Simulation summary

rhombohedral In₂ONCl (No. 166) was studied in r2SCAN+rVV10, where its density ρ equals 5.86 g/cm^3, its energy relative to competing phases equals 55 meV/atom and its cohesion energy equals 3.88 eV per atom. tetragonal Li₂Hg₂Zn (No. 83) was studied in DFT (r2SCAN), where its cell volume per atom equals 17.3 Å³ per atom. tetragonal Ba₂CaSi (No. 129) was studied in DFT (r2SCAN), where its density ρ equals 3.45 g/cm^3. Si3P2 (C2/m) (temperature: 300) was studied in DFT (r2SCAN), where its LTC in the direction of easiest heat flow at 300 K from the phonon Boltzmann equation at the r2SCAN level equals 75.29 W m⁻¹ K⁻¹, its r2SCAN phonon thermal conductivity κph in the direction of poorest heat conduction at 300 K equals 8.29 W m⁻¹ K⁻¹, its κph anisotropy (most conductive over least conductive direction) at T = 300 K in r2SCAN equals 9.1, its Tr(κL)/3 of the isotopically pure material at 300 K (BTE, r2SCAN functional) equals 41.41 W m⁻¹ K⁻¹, its mean phonon Γ/ω (r2SCAN, 300 K) equals 0.4 % and its fractional contribution of intermode tunnelling to κph at T = 300 K from the phonon Boltzmann equation in r2SCAN equals 0.0 %. Within r2SCAN+rVV10, monoclinic CdSb₂O₄ (No. 12) is found to have an E_f of -1.42 eV per atom. Within r2SCAN+rVV10, trigonal AgCdScI₆ (No. 149) is found to have an effective hole mass mh* along the direction of largest mass of 0.97 m_0, an energy separation to the next band at the valence band maximum of 0.00 eV, a smallest vertical gap to the next band up among states near the conduction band edge of 0.61 eV, a closest approach in energy of the top valence band to the next lower band around the VBM of 0.00 eV, a maximum electron or hole effective mass over all directions of 0.97 m_0 and a maximum DOS mass md* of the two carrier types of 2.81 m_0. triclinic tin(II) monofluorophosphate (SnPO₃F) (No. 1) was studied in DFT (PBEsol), where its net magnetic moment μ equals 0.00 Bohr magnetons per atom. orthorhombic Sr₂SnSeS₃ (No. 40) was studied in r2SCAN+rVV10, where its E_f equals -1.62 eV per atom. Within DFT (r2SCAN), hexagonal CaAlGe (No. 187) is found to have a lowest of the three principal plasma energies of 3.70 eV, a solar absorptance of a flat surface of 55 %, a Q_LSP (−ε′/ε″) at 250 nm of 0.70, a R(250 nm) of 57 %, a daylight transmittance at a film thickness of 10 nm of 42 % and a variation of reflectance R with polarisation at 250 nm of 15 points. tetragonal silver aluminate (AgAlO₂) (No. 122) (gap: HSE06, wavelength: 532, thickness: 500) was studied in r2SCAN with independent particles and HSE06's gap, where its high-frequency dielectric constant ε∞ in the independent-particle approximation equals 3.56. ZrO2 (Pnma) was studied in r2SCAN+rVV10, where its shear modulus equals 88.6 GPa and its Young's modulus equals 227 GPa. Measurements on ZrO2 (baddeleyite, P21/c) find a shear modulus of 97 GPa. Measurements on ZrO2 (phase not stated) find a Young's modulus of 200 GPa (structural ceramic). Within DFT (r2SCAN), RbAu (Pnma) is found to have a cell volume per atom of 36.0 Å³ per atom. Experimentally, RbAu (Pm-3m) has a volume of 34.64 Å³/atom (diffraction).